A (110)-oriented surface of cubic TlI (film 14.9 angstroms in thickness) was studied in DFT (PBEsol), where its E_vac − E_VBM equals 5.39 eV. Measurements on TlI (Cmcm) find an ionisation energy of 5.6 eV (p-type). ordered Sn0.5Ge0.5O2 in I41md, #109 was studied in DFT (PBE), where its mean atomic volume equals 11.1 Å^3/atom. Within PBE+D3(BJ), a two-dimensional crystal of 4H-SnS2 (layer count 3) is found to have a cleaving energy of 0.34 J m⁻². Within r2SCAN+rVV10, ordered K0.5Na0.5Li3PbO4 in P1, #1 is found to have a calculated electronic band gap of 1.99 eV. HfSnS4 in Imma was studied in rev-vdW-DF2, where its calculated electronic band gap equals 0.33 eV. A two-dimensional crystal of ordered In0.5Ga0.5S0.5Se0.5 in P63mc, #186 (layer count 4) was studied in PBE+D3(BJ), where its cleaving energy equals 0.30 J m⁻². Within PBEsol+D3(BJ), a (311)-oriented surface of face-centered cubic Mg (film 9.5 angstroms in thickness) (remark: doubtful: it includes the strain energy of another functional's geometry) is found to have a surface formation energy of 1.05 J m⁻². In experiments on Mg (P63/mmc), the mean surface energy is 0.79 J/m². Within DFT (PBE), a neutral Ge vacancy (next to 1 Pd, 5 Pt and 2 Si) in Pt3PdGe2Si2 in Pm (32-atom cell, from the pure elements) (remark: doubtful: it includes the strain energy of another functional's geometry) is found to have an E_f of 0.53 eV. TaVO5 in P21/m, #11 was studied in DFT (PBE), where its mean atomic volume equals 13.2 Å^3/atom. In the lab, TaVO5 (Pnma) shows a volume of 16.19 Å³/atom (diffraction). Within DFT-LDA, a two-dimensional crystal of Sb2Se3 is found to have a calculated electronic band gap of 0.81 eV. Ge7Si5 in P3m1 was studied in MACE-MPA-0 (machine-learned potential), where its Hill-averaged shear modulus G_H equals 47.31 GPa, its E_VRH equals 118.3 GPa, its stiffness matrix element C11 equals 142.7 GPa, its stiffness matrix element C12 equals 51.84 GPa, its stiffness matrix element C13 equals 35.62 GPa and its stiffness matrix element C33 equals 178.6 GPa. A (001)-oriented surface of Mg2ZnO3 in I4/mmm, #139 (film 19.0 angstroms in thickness) was studied in DFT-LDA, where its E_vac − E_VBM equals 4.60 eV. A sheet of 1T-SnSe2 in P-3m1 (2 layers) was studied in optB88-vdW, where its E_vac − E_VBM equals 6.22 eV. A (11-20)-oriented surface of CdSiN2 in R3m, #160 (film 9.5 angstroms in thickness) was studied in SCAN (remark: doubtful: it includes the strain energy of another functional's geometry), where its surface formation energy equals 0.42 J m⁻². Within DFT (PBEsol), a (0001)-oriented surface of Pr in P63/mmc, #194 (film 8.3 angstroms in thickness) is found to have a largest local spin magnetic moment μ_spin of 2.038 μB. The (001) surface of ZnAl2 in Immm (8.5 Å film) was studied in MACE-MPA-0 (machine-learned potential), where its surface formation energy equals 0.83 J m⁻².